pyrophyllite dehydroxylate (Al2Si4O11), (001) in-plane biaxial strain of +0.75% by rVV10 (remark: without LO-TO splitting) => highest-frequency Γ mode without LO–TO splitting 1069 cm^-1
rhombohedral Cd3GeI8 (space group R-3m) by rVV10 (remark: without LO-TO splitting) => highest-frequency Γ mode without LO–TO splitting 143 cm^-1
AgIO3 (space group R3m) by SevenNet-0+D3(BJ) (machine-learned potential) (remark: without LO-TO splitting) => highest-frequency Γ mode without LO–TO splitting 707 cm^-1
cubic BN (boron nitride) (space group F-43m), [110]–[001] shear strain: +4.5% by r²SCAN (remark: without LO-TO splitting) => highest-frequency Γ mode without LO–TO splitting 1105 cm^-1 [measured: unstrained BN (F-43m): highest zone-centre phonon = 1054 cm⁻¹]
hexagonal BaRuTe (space group P-6m2) by LDA (remark: without LO-TO splitting) => highest-frequency Γ mode without LO–TO splitting 229 cm^-1
KZrO3 (space group C2/m) by GGA-PBEsol (remark: without LO-TO splitting) => highest-frequency Γ mode without LO–TO splitting 970 cm^-1
orthorhombic Pb2Mg2S3Se (space group Pmm2) by r²SCAN (remark: without LO-TO splitting) => highest-frequency Γ mode without LO–TO splitting 339 cm^-1
graphite (carbon) (space group P63/mmc), [11-20]–[0001] shear strain: +2.4% by LDA (remark: doubtful: the differences between the cells may be largely numerical noise or rounding; without LO-TO splitting) => highest-frequency Γ mode without LO–TO splitting 1616 cm^-1 [measured: unstrained C (P63/mmc): highest zone-centre phonon = 1338 cm⁻¹ (polycrystal, UV Raman)]
tetragonal Ga3P2Sb (space group I-4m2), at 6 gigapascals by r²SCAN (remark: without LO-TO splitting) => highest-frequency Γ mode without LO–TO splitting 379 cm^-1 [measured: Ga3P2Sb (alloy, F-43m): highest zone-centre phonon = 335 cm⁻¹ (film, Raman scattering)]
orthorhombic MgAg2SiSe4 (space group Pmn21) by GGA-PBEsol (remark: without LO-TO splitting) => highest-frequency Γ mode without LO–TO splitting 422 cm^-1
tetragonal Na2TlNbO4 (space group I-42m), (001) in-plane biaxial strain of -2% by r²SCAN (remark: without LO-TO splitting) => highest-frequency Γ mode without LO–TO splitting 811 cm^-1
tetragonal NaBaAs (space group P4/nmm) by GGA-PBEsol (remark: without LO-TO splitting) => highest-frequency Γ mode without LO–TO splitting 194 cm^-1